At the HSE06 level, cubic In1 Ta1 [P2₁3] shows a V/N of 20 Å3/atom.
At the r²SCAN-L level, rutile SnO₂ [P4₂/mnm] (under biaxial strain of -1.2% in the (100) plane) shows a V/N of 12 Å3/atom. In experiments on unstrained SnO2 (P42/mnm), the volume is 11.92 Å³/atom (diffraction).
At the PET-MAD-S 1.6 (machine-learned potential) level, hexagonal Hf1 Li2 [P6/mmm] shows a V/N of 19 Å3/atom.
According to LDA, cubic Al1 Hg1 Sc1 Zn1 [F4̄3m] has a V/N of 17 Å3/atom.